DFT results

Calculations on SrBaTi2O6 (P4/mmm, tetragonal) with PET-OMAD-S+D3(BJ) (machine-learned potential) yield a volume of 12 Å³ per atom.
In the lab, NbP (I41md) shows a highest zone-centre phonon of 389.2 cm⁻¹ (non-centrosymmetric body-centred tetragonal (NbAs type), single crystal, 300 K, polarized micro-Raman). With GGA-PBE, we obtain for niobium monophosphide (NbP) (I41md, tetragonal) (remark: without LO-TO splitting) a top optical phonon of 381 cm⁻¹.
With LDA, we obtain for InH2F (P4/mmm, tetragonal) (uniaxially strained by +1.5% along [001]) a volume of 15 Å³ per atom.
As measured, unstrained TiO2 (P42/mnm) has a volume of 10.39 Å³/atom (300 K, diffraction). Calculations on titania(B) (under biaxial strain of +1.5% in the (001) plane) with SevenNet-l3i5 (machine-learned potential) yield a volume of 12 Å³ per atom.
Calculations on Li2CuCl3 (P-3m1, trigonal) (external pressure of 3 GPa) with PBEsol0 yield a computed band gap of 5.4 eV.
Calculations on WFeCo2P2 (Pmc21, orthorhombic) (under biaxial strain of -4.5% in the (001) plane) with GGA-PBE yield a lattice constant a of 3.436 Å, a lattice constant b of 6.363 Å, a lattice constant c of 6.152 Å, a density of 10.36 g/cm³, a mean distance to the nearest neighbour of 2.202 Å and a shortest distance from Co to its first shell of neighbours of 2.104 Å.
Calculations on PbHgI4 (P3m1, trigonal) with PBE+D3(BJ) yield a mean electron mass of 0.58 electron masses.
With GGA-PBE, we obtain for C54 titanium disilicide (uniaxially strained by -1.5% along [001]) a density of states within about 0.2 eV of the Fermi level of 0.360 states/eV per atom, an energy relative to the unstrained cell of 4.078 meV/atom and a uniaxial stress, positive in tension of -6.183 GPa.
With SevenNet-l3i5 (machine-learned potential), we obtain for aluminium monoxycarbide (Al2CO) (R3m, rhombohedral) an energy of formation of -1.1 eV per atom.
With GGA-PBEsol, we obtain for Sn2GeSi3N8 (Pm) (+1.5% biaxial strain in the (001) plane) a lattice constant a of 8.037 Å, a lattice constant b of 3.142 Å, a lattice constant c of 7.960 Å, a density of 4.733 g/cm³, a mean distance to the nearest neighbour of 1.805 Å and a shortest distance from Ge to its first shell of neighbours of 1.811 Å.
With PET-OMAD-S (machine-learned potential), we obtain for Li2BiSbO6 (R3, rhombohedral) (under biaxial strain of -0.8% in the (0001) plane) a volume of 12 Å³ per atom.
With LAK, we obtain for Ti2VCN2 (C2/m, monoclinic) (under biaxial strain of -0.5% in the (100) plane) a density of states within about 0.4 eV of the Fermi level of 0.403 states/eV per atom.
With PBE+U, we obtain for Rb3Fe2ZnF9 (P63/mmc, hexagonal) a volume of 16 Å³ per atom.
With GGA-PBEsol, we obtain for Mg2TiSiO6 (R3, rhombohedral) a computed smallest direct gap of 3.438 eV.
Calculations on HfPb4Ge5 (I-4, tetragonal) with LDA yield a density of states within about 0.2 eV of the Fermi level of 0.170 states/eV per atom.
With rigid-ion Morse (force field), we obtain for Ca2ZrTiO6 (P4/mmm, tetragonal) a shear modulus (Hill average) of 101.4 GPa, a Young's modulus (Hill average) of 256.2 GPa, an elastic constant C11 of 372.3 GPa, an elastic constant C12 of 80.07 GPa, an elastic constant C13 of 87.52 GPa and an elastic constant C33 of 370.3 GPa.
Calculations on KMo2AgC2 (P-6m2, hexagonal) (uniaxially strained by +1.5% along [0001]) with GGA-PBE yield a lattice constant a of 3.148 Å, a lattice constant c of 11.12 Å, a density of 6.313 g/cm³, a mean distance to the nearest neighbour of 2.331 Å, a shortest distance from K to its first shell of neighbours of 2.928 Å and a longest distance from K to its first shell of neighbours of 3.148 Å.
With SCAN, we obtain for BaPd2CSe (P4mm, tetragonal) (under biaxial strain of +1% in the (100) plane) a computed band gap of 0.0 eV.
Calculations on BaCaTi2O6 (I-42m, tetragonal) with LDA yield a mean electron mass of 1.08 electron masses.
Calculations on B5AsSb4 (R3m, rhombohedral) with GGA-PBEsol yield a computed smallest direct gap of 0.788 eV.
With GGA-PBE, we obtain for thortveitite-type YDS (+1.12% shear, axes [010] and [100]) a mean distance to the nearest neighbour of 1.761 Å, a shortest distance from Y to its first shell of neighbours of 2.245 Å and a longest distance from Y to its first shell of neighbours of 2.334 Å.
With r²SCAN, we obtain for Ir2Co3Si10 (R-3m) a volume of 14 Å³ per atom.
Calculations on MgAl2As2 (R-3m, rhombohedral) with PET-MAD-S 1.6 (machine-learned potential) yield an elastic constant C44 of 27.77 GPa.
Calculations on Hf2RuNiSi2 (R-3m, rhombohedral) with GGA-PBE (remark: doubtful: it includes the strain energy of another functional's geometry) yield an energy of formation of -0.3 eV per atom.